Calculated properties

ordered Hf<sub>0.5</sub>Zr<sub>0.5</sub>SiO<sub>4</sub> (I-4m2, tetragonal) by SevenNet-l3i5 (machine-learned potential) → mean atomic volume 11.2 Å3/atom
Mg3Zn5Te8 (Pmm2), Pmm2 order with 54% unlike pairs by PET-MAD-S 1.6 (machine-learned potential) → mean atomic volume 30.4 Å3/atom
body-centered cubic Ta, P = 4 GPa by PET-MAD-S 1.6 (machine-learned potential) → mean atomic volume 17.6 Å3/atom; vs measured: Ta (Im-3m) at ambient pressure: volume 18.01 Å³/atom (diffraction)
Sn<sub>3</sub>SeTe<sub>2</sub> (P-3m1, trigonal), +1.2% (0001) biaxial strain by DFT (PBEsol) → mean atomic volume 29.7 Å3/atom
Ge<sub>2</sub>Ga<sub>2</sub>Te<sub>5</sub> (P-3m1, trigonal) by DFT (LDA) → mean atomic volume 25.1 Å3/atom
Pt-Rh-Al compound PtRhAl<sub>4</sub> (P4/mmm, tetragonal) by PET-MAD-S 1.6 (machine-learned potential) → mean atomic volume 17.0 Å3/atom
Cs2SiP2 (Ibam), -1.5% uniaxial strain along [010] by PET-OMat-S (machine-learned potential) → mean atomic volume 34.2 Å3/atom; vs measured: unstrained Cs2SiP2 (Ibam): volume 32.66 Å³/atom (diffraction)
cubic ZnS, -3.6% (001) biaxial strain by DFT (LDA) → mean atomic volume 18.1 Å3/atom; vs measured: unstrained ZnS (F-43m): volume 20.51 Å³/atom (diffraction)